Simulation summary

LDA run on Sc2W2BC2 (space group P1) finished: electronic DOS in a window of about ±0.4 eV centered on the Fermi energy = 0.440 states/eV per atom
r2SCAN run on Fe5GaIn2 (space group P4/mmm), at 15 GPa finished: electronic DOS in a window of about ±0.4 eV centered on the Fermi energy = 0.647 states/eV per atom, spin polarisation near the Fermi level = -48.67 %, highest spin moment of any atom = 2.872 μB
AM05 run on Sc2HfZr3Zn6 (space group I4mm) finished: electronic DOS in a window of about ±0.4 eV centered on the Fermi energy = 0.741 states/eV per atom
r2SCAN run on HfCoGe (space group Pnma), +2.4% biaxial strain in the (001) plane (remark: doubtful: the average over energy may be far from the value at the Fermi level itself, and can even change the other way) finished: electronic DOS in a window of about ±0.4 eV centered on the Fermi energy = 0.665 states/eV per atom
LAK run on CrRhNi2 (space group F222), -1.2% biaxial strain in the (001) plane finished: electronic DOS in a window of about ±0.4 eV centered on the Fermi energy = 0.980 states/eV per atom, spin polarisation near the Fermi level = -26.50 %, highest spin moment of any atom = 3.018 μB
HSE06 run on Ag5BiO5 (space group C2/m), +1.6% biaxial strain in the (001) plane (remark: doubtful: the average over energy may be far from the value at the Fermi level itself, and can even change the other way) finished: electronic DOS in a window of about ±0.4 eV centered on the Fermi energy = 0.222 states/eV per atom
PBEsol run on Ni7AuIn4 (space group P-6m2) finished: electronic DOS in a window of about ±0.4 eV centered on the Fermi energy = 0.738 states/eV per atom
LAK run on indium monoantimonide (InSb) (space group Cmcm), +1% biaxial strain in the (100) plane finished: electronic DOS in a window of about ±0.4 eV centered on the Fermi energy = 0.369 states/eV per atom
PBEsol run on Ti3NbAl8 (space group Cm) finished: electronic DOS in a window of about ±0.4 eV centered on the Fermi energy = 0.449 states/eV per atom
PBEsol run on Mg6Pd8BiAs (space group P2/m) finished: electronic DOS in a window of about ±0.4 eV centered on the Fermi energy = 0.337 states/eV per atom
optB88-vdW run on Cd3S2Te (space group P-3m1) finished: electronic DOS in a window of about ±0.4 eV centered on the Fermi energy = 0.202 states/eV per atom
r2SCAN+rVV10 run on TaNbRu4 (space group P-3m1), on the lattice of TaNbCo4 finished: electronic DOS in a window of about ±0.4 eV centered on the Fermi energy = 0.766 states/eV per atom
WC run on Sr3Ca3Zn2 (space group P2/m) finished: electronic DOS in a window of about ±0.4 eV centered on the Fermi energy = 0.878 states/eV per atom
MS1 run on Ti3MoSi4C8 (space group R3m) finished: electronic DOS in a window of about ±0.4 eV centered on the Fermi energy = 0.217 states/eV per atom
r2SCAN run on NpGa3 (space group P4/mmm), +0.75% uniaxial strain along [110] (remark: not the ground state) finished: electronic DOS in a window of about ±0.4 eV centered on the Fermi energy = 0.596 states/eV per atom, highest spin moment of any atom = 3.594 μB [observed: unstrained NpGa3 (Pm-3m): ordered moment 1.5 μB (for Np, Mössbauer spectroscopy)]
PBEsol run on Ti2Cr6C4AsP3 (space group Cm), on the lattice of Ti2V6C4AsP3 finished: electronic DOS in a window of about ±0.4 eV centered on the Fermi energy = 0.808 states/eV per atom, spin polarisation near the Fermi level = 18.60 %, highest spin moment of any atom = 1.180 μB